NbO<sub>6</sub>Pb<sub>2</sub>Ti (space group #123), uniaxial strain ∥ [110]: +2%
functional: DFT-PBE
mean transverse strain ε<sub>trans</sub>: -0.660 %

Ba2ZrTiO6 (space group P4/mmm), +3% uniaxial strain along [110], other dimensions held
functional: rigid-ion Morse (force field)
strain energy per atom: 10.95 meV/atom
uniaxial stress (+ tensile, − compressive): 8.174 GPa

Ga<sub>2</sub>N<sub>3</sub>Sc (space group #44)
functional: DFT-PBEsol
formation energy: -0.90 eV/atom

Ge<sub>2</sub>N<sub>4</sub>Sn (space group #6)
functional: MACE-MPA-0 (machine-learned potential)
cell volume per atom: 14.1 Å³ per atom

BN (space group #187)
functional: rev-vdW-DF2
Hill-averaged shear modulus G<sub>H</sub>: 96.29 GPa
Hill-averaged Young's modulus: 235.0 GPa
C11: 888.9 GPa
C12: 201.1 GPa
C13: -0.60 GPa
experimental value: BN (cubic (c-BN), F-43m): shear modulus = 405 GPa; BN (hexagonal, P63/mmc): Young's modulus = 33.9 GPa (ceramic, 297 K, hot-pressed, 97% BN, perpendicular to molding pressure)

AlO<sub>4</sub>P (space group #82), -2.25% equibiaxial strain in (001)
functional: DFT (LDA)
cell volume per atom: 13.9 Å³ per atom
experimental value: unstrained AlO4P (I-4): volume = 12.94 Å³/atom (diffraction)

MnO<sub>6</sub>Sr<sub>2</sub>Ti (space group #225)
functional: MACE-MPA-0 (machine-learned potential)
remark: not the ground state
cell volume per atom: 11.9 Å³ per atom

N<sub>5</sub>Nb<sub>2</sub>Ru<sub>2</sub>Zr (space group #44)
functional: DFT-PBE
a-axis length: 3.259 Å
b lattice parameter: 4.382 Å
c-axis lattice parameter: 14.88 Å
density: 8.583 g/cc
nearest-neighbor distance averaged over all atoms: 2.162 Å
shortest center-to-vertex distance in the N coordination polyhedron: 2.125 Å

SiO2 (space group C2), +2% biaxial strain in the (001) plane, other dimensions held
functional: HSE06@PBE
calculated direct band gap: 7.279 eV
experimental value: unstrained SiO2 (P42/mnm): optical gap = 8.75 eV (single crystal, 290 K, optical absorption threshold)

HfMoN<sub>2</sub> (space group #187), -0.75% equibiaxial strain in (0001)
functional: DFT-PBEsol
DOS near E<sub>F</sub> (about ±0.2 eV): 0.600 states/eV per atom
mean Fermi velocity ⟨v<sub>F</sub>⟩: 2.719 10⁵ m/s
strain energy per atom: 2.218 meV/atom
average in-plane stress (σ<sub>xx</sub> + σ<sub>yy</sub>)/2 (tensile > 0): -3.944 GPa

4H-CSi, relaxed from P63mc polymorph 2
functional: DFT-HSE06
calculated E<sub>gap</sub>: 3.19 eV
experimental value: band gap = 3.2 eV (4H, 298 K)

D022 Al<sub>3</sub>Hf
functional: DFT-PBE
incompressibility: 107 GPa